Calculated properties

When Sn4S5Se3 [Cm] is calculated with DFT-PBEsol, the volume per atom is 24.4 Å³/atom.
Measurements on unstrained PdTe2 (P-3m1) find a volume of 23.90 Å³/atom (113 K, diffraction). We ran DFT (r2SCAN) on 1T-PdTe2 ((0001)-plane biaxial strain: -1%) and found that its volume per atom is 24.9 Å³/atom.